Li2HfF6 in P-31m
functional: DFT (PBEsol)
remark: doubtful
electron effective mass: 3.68 m_0

Pb3HfNb2O9 in Cmmm
functional: WC
DOS within ~0.4 eV of E_F: 0.305 states/eV per atom

CsO3Cl in Pnma, +1.2% biaxial strain in the (001) plane
functional: DFT (PBEsol)
cell volume per atom: 22.3 A^3/atom
experiment: unstrained CsO3Cl (R3m): volume = 19.67 Å³/atom (298 K, diffraction)

ordered Mg0.5Zn0.5O in R-3m
functional: DFT-LDA
directionally averaged hole effective mass (harmonic mean): 1.085 m_0

MgCu2-type ZrFe2, -0.75% uniaxial strain along [110]
functional: optB88-vdW
magnetization M: 0.92 Bohr magnetons per atom
experiment: unstrained ZrFe2 (C15, Fd-3m): saturation moment per atom = 1.07 μB

AgAu3O2 in R-3m, -0.75% biaxial strain in the (0001) plane
functional: revPBE
calculated bandgap energy: 0.83 eV

Sr2TiSnO6 in P4mm, +1.5% biaxial strain in the (001) plane
functional: RPBE
remark: doubtful
directionally averaged hole effective mass (harmonic mean): 1.109 m_0

RbBiSe2 in R-3m
functional: DFT (PBEsol)
calculated bandgap energy: 1.00 eV

Ta3W3C2N in P3
functional: DFT (PBE)
DOS within ~0.2 eV of E_F: 0.400 states/eV per atom

PdNi6Al in P4/mmm, -0.8% biaxial strain in the (001) plane
functional: PET-OMat-S (machine-learned potential)
cell volume per atom: 11.5 A^3/atom

MgAl in Imma
functional: DFT (PBE)
cell volume per atom: 19.4 A^3/atom

CdO in Fm-3m
functional: TPSS
cell volume per atom: 13.3 A^3/atom
experiment: volume = 12.94 Å³/atom (diffraction)

TaMo in Pm-3m
functional: EAM (force field)
cell volume per atom: 16.7 A^3/atom

FeTaO4 in P21/c, +2.4% uniaxial strain along [100]
functional: DFT (PBE)
calculated bandgap energy: 0.47 eV

TaWTiN3 in P-62m
functional: DFT (PBEsol)
theoretical density: 11.90 g cm⁻³
average nearest-neighbor distance: 2.047 Å
a-axis lattice constant: 5.098 Å
length of lattice vector c: 5.636 Å

Mg2GeO2Se2 in Cm, -4.5% uniaxial strain along [010], other dimensions held
functional: HSE06@PBE
calculated smallest direct gap: 1.491 eV

HfMoCo2Si2 in Pmc21, +1.5% biaxial strain in the (001) plane
functional: PET-MAD-S 1.6 (machine-learned potential)
cell volume per atom: 13.5 A^3/atom

W4GaSe8 in F-43m
functional: DFT (PBEsol)
remark: doubtful
DOS within ~0.4 eV of E_F: 0.383 states/eV per atom

Mg3CdZn2O6 in P3m1
functional: r2SCAN meta-GGA
cell volume per atom: 12.5 A^3/atom

MoSn3S8 in R-3m, -1% biaxial strain in the (0001) plane
functional: PET-MAD-S 1.6 (machine-learned potential)
cell volume per atom: 23.2 A^3/atom

ordered Ge0.125Si0.875 in P-4m2
functional: GFN1-xTB (tight binding)
electron effective mass: 0.34 m_0

InGa2AlSb4 in Cm, +1.5% uniaxial strain along [100]
functional: DFT (PBE)
longest Al bond length in the first coordination shell: 2.728 Å
⟨ε_⊥⟩: -0.303 %

ordered Sn0.5Ge0.5S2 in P3m1
functional: DFT (PBE)
calculated bandgap energy: 0.62 eV

Li3Al2 in R-3m
functional: PW91
calculated bandgap energy: 0.00 eV

NbMo in P2/m
functional: PBE+D2
cell volume per atom: 16.8 A^3/atom

PbZnO2 in P4/nmm, +2% biaxial strain in the (001) plane
functional: DFT (PBEsol)
a-axis lattice constant: 4.060 Å
length of lattice vector c: 8.738 Å
theoretical density: 7.023 g cm⁻³
average nearest-neighbor distance: 2.188 Å
distance from lead to the closest atom in its first coordination shell: 2.336 Å
longest Pb bond length in the first coordination shell: 2.336 Å

YLiS2O8 in Amm2
functional: PET-OMat-S+D3(BJ) (machine-learned potential)
cell volume per atom: 11.8 A^3/atom

YSc2Ga2N5 in R3m
functional: DFT (PBEsol)
directionally averaged hole effective mass (harmonic mean): 0.644 m_0

Bi4Ti3O12 in C2/m, at 4 GPa
functional: optB88-vdW
directionally averaged hole effective mass (harmonic mean): 1.592 m_0

Ru3NiSi4 in Pm
functional: DFT (PBEsol)
cell volume per atom: 13.0 A^3/atom

YIn2N3 in Immm, -0.8% biaxial strain in the (001) plane
functional: PET-OMat-S (machine-learned potential)
ΔE vs. the undeformed cell: 1.986 meV atom⁻¹
average in-plane stress (tensile positive): -2.935 GPa

AsNbS4 in Cm
functional: PBE+D3(BJ)
DOS within ~0.2 eV of E_F: 0.159 states/eV per atom